In3AlB2N6 (Cm, no. 8), at 5 gigapascals by DFT (r2SCAN) -> directional harmonic mean hole mass ⟨1/mh*⟩⁻¹ 0.478 mₑ
TiSiC2 (P63mc, no. 186) by PET-OMat-S+D3(BJ) (machine-learned potential) -> lowest zone-center optical phonon frequency (negative if imaginary) 83.04 cm⁻¹
CsLiCrO3 (Cmcm) by PBE+U -> max. atomic spin moment ms 2.040 Bohr magnetons
Fe3PtNi4 intermetallic (R-3m, no. 166), +2.25% biaxial strain parallel to (0001), zero out-of-plane strain by DFT-PBEsol -> density of states within about 0.2 eV of the Fermi energy 1.023 states/eV per atom, spin polarisation of the electronic states near the Fermi level -69.31 %, max. atomic spin moment ms 2.734 Bohr magnetons, strain-induced change in total energy 16.30 meV/atom, direction-averaged in-plane stress σip (positive for tension) 10.13 GPa
Ga2HfZrP4F2 (Imm2), at 8 GPa by DFT (r2SCAN) -> cell volume per atom 15.7 Å^3/atom
In6P5As (C222, no. 21), -1.2% (001) biaxial strain by DFT (r2SCAN) -> electron effective mass m* 0.07 mₑ
ordered TiSi0.5Ge0.5 (C2/m, no. 12) by WC -> density of states within about 0.2 eV of the Fermi energy 0.520 states/eV per atom
Hf2Zr3S10, sheet, -2.4% biaxial strain in its plane by HSE06@PBE -> calculated band-gap energy 1.87 eV
TiNb2N3 (titanium niobium nitride) (Immm, no. 71), +2% uniaxial deformation along [001] by DFT-PBE -> lattice constant a 3.034 Å, unit-cell edge length b 4.355 Å, c-axis lattice parameter 9.520 Å, ρ_calc 7.278 g/cc, ⟨dNN⟩ 2.150 Å, minimum first-shell distance around Nb 2.185 Å
L12 TaCo3 (Pm-3m) by SevenNet-0 (machine-learned potential) -> cell volume per atom 12.1 Å^3/atom; vs experiment: volume = 12.36 Å³/atom (diffraction)
B3NAsSb (P3m1, no. 156) by PET-MAD-S 1.6 (machine-learned potential) -> cell volume per atom 12.7 Å^3/atom
Ta3Mo3ZnGe (R3) by PET-OMAD-S (machine-learned potential) -> elastic stiffness c44 107.3 GPa
PdGeO2 (R-3m, no. 166), -2.4% (0001) biaxial strain by DFT-PBEsol -> strain perpendicular to the (0001) plane 2.644 %
Ag4TeO5 (P-1, no. 2), at the lattice parameters of Na4TeO5 by PBE0 (remark: doubtful: the result may have an error that comes from the set-up or the analysis) -> calculated band-gap energy 0.00 eV
CdTiO2Se (P4/mmm) by LAK -> density of states within about 0.2 eV of the Fermi energy 0.107 states/eV per atom
Cd2SeTe (P3m1), -2% uniaxial strain along [1-100] by PET-OMAD-S (machine-learned potential) -> strain-induced change in total energy 1.409 meV/atom, uniaxial stress (tension positive) -0.723 GPa